Calculated properties

GGA-PBEsol run on cubic RuSe₂ finished: atomic volume = 17.3 Å3/atom [observed: volume 17.41 Å³/atom (diffraction)]